WC gives Ga3SbN4 (space group P-43m) an average volume per atom of 13 Å^3/atom.
DFT (PBEsol) gives beta-Ga2O3 (space group C2/m) (+1% biaxial strain in the (100) plane) a theoretical bandgap of 2.1 eV. Experimentally, unstrained Ga2O3 (beta, monoclinic, C2/m) has a band gap of 4.6 eV (powder, 300 K, diffuse reflectance).
DFT (r2SCAN) predicts that In$_2$Ba (space group P4/nmm, #129) has a ΔH$_f$ of -0.6 eV per atom.
DFT (PBEsol) gives niobium mononitride (space group P6$_3$mc, #186) a DOS within ~0.2 eV of E$_F$ of 0.290 states/eV per atom, an average electron speed at the Fermi level of 3.292 10⁵ m/s and a total energy with respect to the P63/mmc structure (form 1) of 264.6 meV per atom.
HSE06@PBE gives SnSi$_2$O$_6$ (space group C2/c, #15) (+1% biaxial strain in the (100) plane) a theoretical bandgap of 5.1 eV.
DFT (LDA) predicts that Sn$_3$Ca$_2$BaO$_9$ (space group P4/mmm, #123) has an average volume per atom of 13 Å^3/atom.
DFT (LDA) predicts that ScVSe2Te2 (space group P-6m2) has a net magnetic moment μ of 0.2 μB/atom.
DFT (PBE) predicts that ZrAl$_2$SrO$_6$ (space group R32, #155) (remark: doubtful: it includes the strain energy of another functional's geometry) has a ΔH$_f$ of -3.1 eV per atom.
PET-MAD-S 1.6 (machine-learned potential) predicts that Na$_2$HCl (space group R-3m, #166) has a bulk elastic modulus of 22 GPa.
rVV10 gives Cr3Pt (space group P63/mmc) a DOS within ~0.2 eV of E$_F$ of 1.216 states/eV per atom.
vdW-DF-cx gives zinc silicon nitride (space group P3m1, #156) a C$_{13}$ of 85.16 GPa, a C$_{33}$ of 395.6 GPa, a C$_{44}$ of 79.27 GPa, a VRH Poisson's ratio of 0.266, a polycrystalline P-wave velocity of 8.040 km s⁻¹ and a v$_t$ (polycrystal) of 4.538 km s⁻¹.
DFT (PBE) gives Sr$_2$SbVO$_6$ (space group Pm, #6) (-2% uniaxial strain along [100]) an average volume per atom of 16 Å^3/atom.
B3LYP predicts that sodium bismuthate(V) (space group R3c, #161) has a theoretical bandgap of 2.0 eV. Experimentally, NaBiO3 (R-3) has a band gap of 2.6 eV.
PET-MAD-S 1.6 (machine-learned potential) gives a 2D slab of ReSeTe a ΔH$_f$ of 0.1 eV per atom.
DFT (r2SCAN) gives NiAs$_3$O$_9$ (space group Cc, #9) a largest single-site spin moment (m$_{max}$) of 1.060 μ_B.
DFT (PBE) predicts that GaInAl2O6 (space group R3, #146) ((0001) plane strained biaxially by -1%) has an average volume per atom of 10 Å^3/atom.